First-principles data

PbSiAs<sub>2</sub> (R3m) by PBE+D3(BJ) → formation energy 0.2 eV/atom
Al<sub>2</sub>InN<sub>3</sub> (C2/m) by LDA → formation energy -1.1 eV/atom
Ca<sub>2</sub>InN (Cmcm) by r2SCAN (remark: doubtful: it includes the strain energy of another functional's geometry) → formation energy -0.8 eV/atom
Y<sub>2</sub>O<sub>3</sub> (P4<sub>2</sub>/nnm) by SCAN (remark: doubtful: it includes the strain energy of another functional's geometry) → formation energy -3.5 eV/atom; vs lab value: Y2O3 (cubic, Ia-3): formation enthalpy -1905 kJ/mol (thermochemical tables)
Ga<sub>5</sub>AlP<sub>5</sub>Sb (P3m1) by PET-OMat-S (machine-learned potential) → formation energy -0.4 eV/atom
Mo<sub>3</sub>VS<sub>8</sub> (Imm2) by LDA (remark: doubtful: it includes the strain energy of another functional's geometry) → formation energy -1.1 eV/atom
Zn<sub>4</sub>S<sub>2</sub>SeTe (P3m1), P3m1 ordered phase, 10% dissimilar pairs by PBEsol → formation energy -0.6 eV/atom
Ti<sub>2</sub>NbVO<sub>8</sub> (Pmmm) by PBEsol → formation energy -2.8 eV/atom
Hf<sub>2</sub>ZrCN<sub>2</sub> (Imm2) by PET-OMat-S (machine-learned potential) → formation energy -1.6 eV/atom
Ti<sub>2</sub>TaCo<sub>6</sub>Pt<sub>3</sub> (Pmm2) by r2SCAN → formation energy -0.4 eV/atom
Ba<sub>3</sub>Ti<sub>2</sub>SnO<sub>9</sub> (Pmm2) by MACE-MPA-0 (machine-learned potential) → formation energy -2.9 eV/atom
KEuAu<sub>2</sub>As<sub>2</sub> (P-3m1) by PET-OMat-S (machine-learned potential) → formation energy -0.7 eV/atom
CsPbBr3 (Amm2) by MS2 (remark: doubtful: it includes the strain energy of another functional's geometry) → formation energy -1.4 eV/atom
OsSe2 (Pa-3) by BLYP → formation energy 0.0 eV/atom; vs lab value: formation enthalpy -120.1 kJ/mol (cubic, 298 K)
NiPt<sub>3</sub>Si<sub>4</sub> (I4mm) by revTPSS (remark: doubtful: it includes the strain energy of another functional's geometry) → formation energy -0.6 eV/atom
YbTiWO<sub>6</sub> (P4mm) by r2SCAN (remark: doubtful: it includes the strain energy of another functional's geometry) → formation energy -3.1 eV/atom
BaSnTi2O6 (Pmm2) by r2SCAN (remark: doubtful: it includes the strain energy of another functional's geometry) → formation energy -2.9 eV/atom
Hf<sub>4</sub>Nb (P-3m1) by AM05 (remark: doubtful: it includes the strain energy of another functional's geometry) → formation energy 0.1 eV/atom
Au₂NdSi₂ (No. 139) by MACE-MPA-0 (machine-learned potential) (remark: not the ground state) → formation energy -0.6 eV/atom
ordered Ga<sub>0.8</sub>In<sub>0.2</sub>N (R-3m) by MACE-MPA-0 (machine-learned potential) → formation energy 0.1 eV/atom
Mn<sub>2</sub>NiCuSb<sub>2</sub> (R3m) by PBE → formation energy -0.1 eV/atom
V4NbC5 (I4/mmm) by LDA (remark: doubtful: it includes the strain energy of another functional's geometry) → formation energy -0.5 eV/atom
VTaO<sub>4</sub> (Pnc2) by PBEsol → formation energy -2.6 eV/atom
Hf₂SSeTe₆W₂ (No. 6) by LDA (remark: doubtful: it includes the strain energy of another functional's geometry) → formation energy -0.5 eV/atom
YMg<sub>2</sub> (P6<sub>3</sub>/mmc) by MACE-MPA-0 (machine-learned potential) → formation energy -0.1 eV/atom; vs lab value: formation enthalpy -36.01 kJ/mol, or -0.1244 eV/atom (calorimetry)
AuFeV2O7 (C2) by PBE → formation energy -1.7 eV/atom
HfPt<sub>7</sub>Si<sub>8</sub> (Pm) by MACE-MPA-0 (machine-learned potential) → formation energy -0.6 eV/atom
Ag<sub>8</sub>S (Immm), initial space group Imm2 by MACE-MPA-0 (machine-learned potential) → formation energy 0.1 eV/atom
Al2Ga2AsPSb2 (Pm) by PBE → formation energy -0.2 eV/atom
Sn2GeSi (Pm) by PBE → formation energy 0.1 eV/atom
Cs<sub>2</sub>LiScCl<sub>6</sub> (R-3m) by PBEsol → formation energy -2.2 eV/atom
Nb<sub>2</sub>WMoSe<sub>8</sub> (Imm2) by optB88-vdW (remark: doubtful: it includes the strain energy of another functional's geometry) → formation energy -0.7 eV/atom